monoclinic intermetallic Ba2MgIn3 in Cm; HISS; V/N: 32.9 Å^3/atom
trigonal In4B2As3Sb3 in P3m1; PBEsol; V/N: 26.1 Å^3/atom
tetragonal intermetallic Hf2TaAu in P4/mmm; HSE06 (remark: doubtful: it relaxed to a cell whose proportions differ from the given one's by over 8%); V/N: 20.0 Å^3/atom
Zr2GaC in R3m; BLYP; V/N: 17.8 Å^3/atom
monoclinic WVN (tungsten vanadium nitride) in C2/m; SevenNet-0 (machine-learned potential); V/N: 11.5 Å^3/atom
Ag2ZnSiS4 in Pc; r2SCAN; V/N: 20.8 Å^3/atom
CoAgInSe3 in Cm; MACE-MPA-0 (machine-learned potential) (remark: not the ground state); V/N: 25.7 Å^3/atom
tetragonal Sr2ScAgF8 (strontium scandium silver fluoride) in I4/mmm; HSE06; V/N: 14.7 Å^3/atom
trigonal In5AlAs2Sb4 in P3m1, -1% isotropic strain within the (0001) plane; r2SCAN; V/N: 31.5 Å^3/atom
trigonal InMnGaF6 (indium manganese gallium fluoride) in P312, +1.5% isotropic strain within the (0001) plane; PBEsol; V/N: 16.5 Å^3/atom
monoclinic Zr6C5 (zirconium carbide) in C2/m; PBEsol; V/N: 13.9 Å^3/atom
PbFCl-type SrFBr; revM06; V/N: 22.1 Å^3/atom
cubic intermetallic BaZn in Pm-3m; BEEF-vdW; V/N: 35.3 Å^3/atom
monoclinic InGa5Te3Se3 in Cm; PET-OMAD-S+D3(BJ) (machine-learned potential); V/N: 25.9 Å^3/atom
hexagonal intermetallic ScTiAl6 in P-6m2; HSE06; V/N: 16.4 Å^3/atom
tetragonal Sr2In2O5 (strontium indium oxide) in P4/mmm; MACE-MPA-0 (machine-learned potential); V/N: 16.0 Å^3/atom; vs observed: Sr2In2O5 (Ima2): volume = 15.46 Å³/atom (diffraction)